Simulation summary

Compound, Space group, System, Method, Remark, Result, expt.
Ni3 Sb1, P6_3/mmc, -, DFT-PBEsol, -, formation energy per atom -0.18 eV atom⁻¹, "Ni3 Sb1 (δ, Pmmn): formation enthalpy -0.195 eV/atom"
ordered Ge0.5Si0.5O2, F-43m, on the lattice of SnSiO4, DFT-PBE, -, computed band gap E_g 1.73 eV, -
ordered Hf0.4Zr0.6O2, R-3m, -3% uniaxial strain along [0001], DFT-PBE, -, mean transverse strain ε_trans 1.183 %, -
I1 N1 Ti1, -, "nanosheet, +4% uniaxial strain along a shortest lattice vector", PBE+U, -, ionization energy 5.56 eV, -
Ag1 In1, P-3m1, +3% biaxial strain in the (0001) plane, DFT-r2SCAN, -, V/N 21.8 Å³/atom, -
ordered AlSe0.25S0.75, Pm, -, DFT-PBE, -, hole effective mass (harmonic mean over directions) 0.872 m0, -
Mg1 Se1 Sn1 Te1, P-6m2, -, r2SCAN+rVV10, -, density of states N(E) averaged over approximately E_F ± 0.2 eV 0.516 states/eV per atom, -
berndtite (SnS2), P-3m1, +1.8% shear strain between [1-100] and [0001], PET-OMat-S+D3(BJ) (machine-learned potential), without LO-TO splitting, highest phonon wavenumber at q = 0 (without LO–TO splitting) 337 cm⁻¹, "unstrained SnS2 (P-3m1): highest zone-centre phonon 339 cm⁻¹ (single crystal, room-temperature far-infrared reflectivity)"
HfTe2, -, "sheet, +2% biaxial strain in its plane", PW91, -, computed band gap E_g 0.00 eV, -
Hg1 In1, R-3m, -1.2% biaxial strain in the (0001) plane, DFT-r2SCAN, "doubtful: the k-mesh, or the interpolation on it, may be too coarse; without LO-TO splitting", highest phonon wavenumber at q = 0 (without LO–TO splitting) 124 cm⁻¹, -
B1 N2 Sb1, C2/m, -2.4% biaxial strain in the (100) plane, rVV10, -, a-axis lattice constant 16.34 Å; cell parameter along the b axis 2.786 Å; lattice constant c 4.879 Å; density ρ 4.872 g/cc; average nearest-neighbor distance ⟨d_NN⟩ 1.611 Å; minimum first-shell distance around Sb 2.016 Å, -
Cd1 N1 Sb1 Zr1, P3m1, -, WC, -, computed band gap E_g 0.00 eV, -
Fe4 Hf1 Y1, F-43m, -, PET-OMat-S (machine-learned potential), -, lowest zone-center optical phonon frequency (negative if imaginary) 126.7 cm⁻¹, -
cubic SrVO3, Pm-3m, no spin, DFT-PBEsol, doubtful: it includes the strain energy of another functional's geometry, relative energy vs. FM start 4.90 meV per V atom, -
zinc-blende MnSe, F-43m, -, DFT (LDA), not the ground state, V/N 22.1 Å³/atom, volume 24.64 Å³/atom (diffraction)
HfZr2TiO8, C222, C222 order with 100% unlike pairs, DFT-PBEsol, -, V/N 13.4 Å³/atom, -
Ag1 Pt2 Zn1, Pmmm, +2% biaxial strain in the (100) plane, DFT-PBEsol, -, lowest zone-center optical phonon frequency (negative if imaginary) 69.10 cm⁻¹, -
Ba2 La1 O6 Ta1, R-3, "-2.25% uniaxial strain along [0001], other dimensions held", PET-OMAD-S (machine-learned potential), -, energy relative to the unstrained structure 4.315 meV atom⁻¹; stress along the uniaxial loading direction (positive for tension) -3.983 GPa, -
N6 Nb4 Ta1 Zr1, P3m1, at 20 GPa, DFT-PBEsol, -, density of states N(E) averaged over approximately E_F ± 0.4 eV 0.414 states/eV per atom, -
NbTi3Si4, Pmmm, -, PET-MAD-S 1.6 (machine-learned potential), -, bulk elastic modulus 136 GPa, -
Mg2 S3 Se1 Zn2, P3m1, -, DFT-r2SCAN, -, hole effective mass (harmonic mean over directions) 0.466 m0; Voigt–Reuss–Hill shear modulus 25.62 GPa; Young's modulus (Voigt–Reuss–Hill average) 67.93 GPa; C11 102.4 GPa; C12 51.34 GPa, -
Cl12 Cs4 Li1 Na1 Sb2, I4/mmm, -2% uniaxial strain along [001], HSE06@PBE, -, computed minimum direct band gap 1.826 eV, -
ZnGeN2, P-6m2, -, rev-vdW-DF2, -, density of states N(E) averaged over approximately E_F ± 0.2 eV 0.372 states/eV per atom, -
Ga1 Na1 Te2, R3m, -, optB88-vdW, -, formation energy per atom -0.36 eV atom⁻¹, -